compound	symmetry	system	experiment	theory	remark	result
Fe2PtNi	Pmmm	-	-	PBEsol	-	net magnetization 1.61 μB per atom
NbTaSeSTe2	P3m1	at 4 GPa	-	r2SCAN+D3(BJ)	-	volumetric strain -7.368 %
Co3TaCu2	Cm	-	-	PBEsol	-	density ρ 11.38 g/cc; mean nearest-neighbor separation 2.440 Å; lattice parameter a 10.63 Å; cell parameter along the b axis 3.581 Å; c 7.433 Å; conventional unit cell angle β 90.10 deg
CdSi2	R-3m	-	-	MACE-MPA-0 (machine-learned potential)	-	volume 20.4 Å3/atom
CuAgPd2	Fm-3m	-	-	PET-OMat-S (machine-learned potential)	-	volume 15.2 Å3/atom
ordered InP0.5Sb0.5	R3m	at 8 GPa	-	PBE	-	volumetric strain -12.26 %
GaInO3 II	-	-	GaInO3 (β-Ga2O3 type, C2/m): band gap 3.3 eV (approximate)	HSE06+D3(BJ)	-	computed energy gap 3.24 eV
SnSi2Ge3	I-4m2	+1.5% biaxial strain in the (001) plane	-	PBE	-	lattice parameter a 4.155 Å; c 17.23 Å; density ρ 4.386 g/cc; mean nearest-neighbor separation 2.498 Å; minimum distance from Sn to its nearest neighbors 2.637 Å; longest Sn bond length in the first coordination shell 2.637 Å
GeBi2Te4	-	sheet, -1.6% uniaxial strain in its plane, at right angles to a shortest lattice vector	-	PW91	-	electron affinity χ 3.94 eV
Ag2Li	P-3m1	-	-	PET-OMAD-S (machine-learned potential)	-	volume 16.0 Å3/atom
zinc-blende cadmium sulfide	F-43m	+1% uniaxial strain along [001]	unstrained CdS (F-43m): volume 24.81 Å³/atom (diffraction)	PBE+D3	-	volume 25.6 Å3/atom
In3PSb2	I4/mmm	+1.6% uniaxial strain along [100]	-	r2SCAN+D3(BJ)	-	density of states within about 0.2 eV of the Fermi energy 0.557 states/eV per atom
AlGaIn2N4	P3m1	-1.6% biaxial strain in the (0001) plane	-	MACE-MPA-0 (machine-learned potential)	-	elastic strain energy 5.869 meV/atom; mean in-plane stress (negative in compression) -4.507 GPa
layered Li2MnO3	C2/m	+1.6% uniaxial strain along [010]	unstrained Li2MnO3 (C2/m): volume 8.24 Å³/atom (diffraction)	CHGNet 0.3.0 (machine-learned potential)	-	volume 8.7 Å3/atom
Ti3CN2	P-3m1	+1.5% biaxial strain in the (0001) plane, other dimensions held	-	CHGNet 0.3.0 (machine-learned potential)	-	frequency of the lowest Γ-point optical mode (negative values denote imaginary frequencies) 101.2 cm⁻¹
Hf2As2S	P-3m1	-	-	PBE	-	computed energy gap 0.20 eV
NbWTa2S3Te3Se2	P3m1	-3% biaxial strain in the (0001) plane	-	RPBE	doubtful: it includes the strain energy of another functional's geometry	elastic strain energy 32.55 meV/atom
ordered Zn0.5Hg0.5Te	P3m1	-	-	Stillinger-Weber (force field)	-	K0 48 GPa
ordered GeS0.125Se0.875	Cm	+2.4% biaxial strain in the (001) plane	-	optB88-vdW	doubtful	directionally averaged hole effective mass (harmonic mean) 0.493 m_0
NiAs-type chromium antimonide	P6_3/mmc	+1.2% biaxial strain in the (10-10) plane	unstrained CrSb (NiAs type, P63/mmc): a = 4.108, c = 5.44 Å; unstrained CrSb (P63/mmc): density 7.11 g/cm³	PBEsol	-	c 5.798 Å; density ρ 7.372 g/cc; mean nearest-neighbor separation 2.696 Å; minimum distance from Cr to its nearest neighbors 2.696 Å; longest Cr bond length in the first coordination shell 2.899 Å; strain perpendicular to the (10-10) plane -1.070 %
Mn3Cd2O8	C2/m	-	-	WC	-	largest atomic spin magnetic moment 2.737 Bohr magnetons
TiZrSr3O7	I4mm	-	-	MACE-MPA-0 (machine-learned potential)	-	frequency of the lowest Γ-point optical mode (negative values denote imaginary frequencies) -196.7 cm⁻¹
ZnO	P6422	-	-	PBE	-	frequency of the lowest Γ-point optical mode (negative values denote imaginary frequencies) 48.82 cm⁻¹
Ba3CoSb2O9	P63/mmc	-	a = 5.853, c = 14.445 Å (diffraction)	PBE+U	-	lattice parameter a 5.915 Å; c 14.68 Å